{"formula": "SrCs₂GeO₄", "sg": "#11", "xc": "DFT-r2SCAN", "theoretical band gap Eg [eV]": 4.07}
{"formula": "AlB2-type VB₂", "xc": "DFT-PBEsol", "resistivity ρ at 300 K [μΩ·cm]": 7.5, "experiment": "resistivity 23 μΩ cm (AlB2 type)"}
{"formula": "MgZr2CF4", "sg": "R-3m", "xc": "r2SCAN+rVV10, from the optical spectrum", "plasma frequency ωp of the free electrons [eV]": 3.76}
{"formula": "ZnBa₂As₂", "sg": "#72", "case": "temperature: 300", "xc": "Boltzmann equation in PET-MAD, on a structure that the potential relaxed and DFT didn't", "average lattice thermal conductivity at 300 K from the Boltzmann transport equation with a machine-learned potential [W/m·K]": 1.10, "lattice thermal conductivity along the most conductive direction at 300 K from the Boltzmann transport equation with a machine-learned potential [W/m·K]": 1.47, "smallest principal value of the MLIP-based BTE lattice thermal conductivity tensor at 300 K [W/m·K]": 0.77, "anisotropy factor κ_lat(max)/κ_lat(min) at T = 300 K from the BTE with MLIP force constants": 1.90, "Tr(κL)/3 of the isotope-pure crystal at 300 K from the phonon Boltzmann equation with an ML interatomic potential [W/m·K]": 1.10, "mean relative phonon linewidth at 300 K (BTE, machine-learning potential) [%]": 3.1}
{"formula": "Ag₂ThAs₂", "sg": "#194", "xc": "DFT-HSE06", "theoretical band gap Eg [eV]": 0.00}
{"formula": "SmNaSe₂", "sg": "#166", "xc": "a fit to the RPA's screening (on r2SCAN's bands)", "screening wave vector [Å⁻¹]": 1.18}
{"formula": "BiCsGe₂O₆", "sg": "#6", "xc": "DFT-r2SCAN", "total (electronic + ionic) dielectric constant": 9.1}
{"formula": "ThLi₂N₂", "sg": "#164", "xc": "DFT-r2SCAN", "effective hole mass mh* along the direction of largest mass [m_0]": 0.92, "splitting between the top two valence bands at the VBM [eV]": 1.12, "minimum CB to CB+1 separation ΔE_min around the CBM [eV]": 1.45, "minimum splitting between the top two valence bands near the VBM [eV]": 0.78}
{"formula": "VCdLiO₄", "sg": "#63", "xc": "DFT-HSE06", "theoretical Eg (direct) [eV]": 4.46}
{"formula": "CuLaSiH", "sg": "#156", "xc": "isotropic Eliashberg theory in PBEsol", "isotropic Eliashberg Tc [K]": 1.0}
{"formula": "AuPt₂Ca₃As₃", "sg": "#187", "xc": "r2SCAN+rVV10, from the Fermi surface", "average plasma frequency [eV]": 4.30}
{"formula": "ZnCd₂Sr₂", "sg": "#71", "xc": "r2SCAN, for the best-conducting or the mean polarisation", "remark": "above a zero of ε1 at 2.56 eV that is too damped to count", "energy ħω_pl of the lowest plasma resonance (highest-conductivity or mean polarisation) [eV]": 8.79}
{"formula": "BaMgTi2O6", "sg": "R3", "xc": "DFT-r2SCAN", "volume [Å³ per atom]": 12.0}
{"formula": "BI₃", "sg": "#176", "xc": "r2SCAN+rVV10", "density ρ [g cm⁻³]": 4.28, "E_coh [eV atom⁻¹]": 2.73, "experiment": "density 3.96 g/cm³ (298 K), cohesive energy 2.38 eV per atom (heats of formation)"}
{"formula": "TiLiO₂", "sg": "#141", "xc": "DFT-r2SCAN", "magnetic moment per atom [μ_B/atom]": 0.00}
{"formula": "In₆CdRb", "sg": "#123", "xc": "r2SCAN+rVV10", "α_sol (flat surface) [%]": 31, "LSPR quality factor −ε′/ε″ (λ = 633 nm)": 0.43, "optical reflectivity at a wavelength of 633 nm [%]": 67, "luminous transmittance in daylight (10 nm film) [%]": 23, "ΔR between polarizations at 633 nm [points]": 20, "mean interband contribution to Im ε between 800 and 2500 nm": 50.9}
{"formula": "YLiSe₂", "sg": "#156", "xc": "an independent-particle absorption spectrum (r2SCAN+rVV10, shifted to HSE06's gap)", "ion-clamped dielectric constant within the independent-particle approximation (IPA)": 5.96, "static birefringence Δn (IPA)": 0.091, "index of refraction n(λ → ∞) at the independent-particle level": 2.44, "spread in the absorption edge across light polarizations [eV]": 0.26, "theoretical absorption onset relative to the band gap [eV]": 2.24}
{"formula": "rhombohedral BaTiO3", "sg": "R3m", "xc": "an independent-particle absorption spectrum (r2SCAN, shifted to HSE06's gap)", "birefringence at 589 nm": 0.085, "refractive index at 589 nm": 2.28, "theoretical absorption onset relative to the band gap [eV]": 0.37, "experiment": "BaTiO3 (P4mm): size of the birefringence 0.07 (single crystal), refractive index 2.365 (at 546 nm)"}
{"formula": "LuScP2O8", "sg": "P2/c", "case": "temperature: 300", "xc": "Boltzmann equation in PET-MAD, on a structure that the potential relaxed and DFT didn't", "average lattice thermal conductivity at 300 K from the Boltzmann transport equation with a machine-learned potential [W/m·K]": 7.54, "lattice thermal conductivity along the most conductive direction at 300 K from the Boltzmann transport equation with a machine-learned potential [W/m·K]": 9.98, "smallest principal value of the MLIP-based BTE lattice thermal conductivity tensor at 300 K [W/m·K]": 6.13, "anisotropy factor κ_lat(max)/κ_lat(min) at T = 300 K from the BTE with MLIP force constants": 1.63, "Tr(κL)/3 of the isotope-pure crystal at 300 K from the phonon Boltzmann equation with an ML interatomic potential [W/m·K]": 7.55, "mean relative phonon linewidth at 300 K (BTE, machine-learning potential) [%]": 1.3}
{"formula": "Ni₂KTe₃", "sg": "#166", "xc": "DFT-HSE06", "theoretical Eg (direct) [eV]": 0.42}
{"formula": "Al₃LiCO₃", "sg": "#36", "xc": "DFT-HSE06", "theoretical Eg (direct) [eV]": 4.58}
{"formula": "PtK₂H₆", "sg": "#225", "xc": "DFT-HSE06", "theoretical Eg (direct) [eV]": 5.07}
{"formula": "zincblende LiF", "xc": "r2SCAN+rVV10", "magnetic moment per atom [μ_B/atom]": 0.00}
{"formula": "NaGe₆As₆", "sg": "#12", "xc": "r2SCAN, from the Fermi surface", "average plasma frequency [eV]": 2.50}
{"formula": "CuAgSe", "sg": "#129", "xc": "r2SCAN+rVV10", "volume [Å³ per atom]": 17.2, "experiment": "CuAgSe (Pmmn): volume 17.57 Å³/atom (diffraction)"}
{"formula": "NF₆H", "sg": "#119", "xc": "BSE on r2SCAN", "X-ray linear dichroism (XLD) at the nitrogen K edge [Mb]": 0.859, "Bethe-Salpeter exciton binding energy Eb of the first N 1s absorption peak [eV]": 7.4}
{"formula": "AlAuNb₆", "sg": "#200", "xc": "DFT-r2SCAN", "theoretical band gap Eg [eV]": 0.00}
{"formula": "Na₂O₂", "sg": "#189", "xc": "DFT-HSE06", "theoretical Eg (direct) [eV]": 4.43, "density ρ [g cm⁻³]": 2.63, "E_compound − E_competing phases [meV per atom]": -74, "experiment": "density 2.6 g/cm³ (hexagonal)"}
{"formula": "AuRa", "sg": "#63", "xc": "DFT-PBEsol", "Allen–Dynes logarithmic average frequency [meV]": 6.0, "λep⟨(ħω)²⟩ [meV²]": 14}
{"formula": "Ga₃Pd₂Y", "sg": "#191", "case": "wavelength: 633, thickness: 10", "xc": "DFT-r2SCAN", "CIELAB chroma C*ab": 9, "α_sol (flat surface) [%]": 39, "luminous transmittance in daylight (10 nm film) [%]": 29, "width of the energy window where the principal components of Re ε differ in sign [eV]": 0.00, "ΔR between polarizations at 633 nm [points]": 0, "mean absorption cross section per unit volume of a small sphere in water at wavelengths from 400 to 700 nm [μm² per μm³]": 20.8}
{"formula": "IrReP", "sg": "#216", "xc": "DFT-PBEsol", "formation energy per atom [eV atom⁻¹]": -0.07}
{"formula": "RhLiS₂", "sg": "#164", "case": "temperature: 300, bands: hse06, carriers: holes, doping: 19", "xc": "AMSET without the carriers' screening of phonons (r2SCAN's bands fitted to HSE06's, with spin-orbit coupling)", "AMSET-predicted Seebeck coefficient α at nh = 10¹⁹ cm⁻³ and T = 300 K [μV K⁻¹]": 498}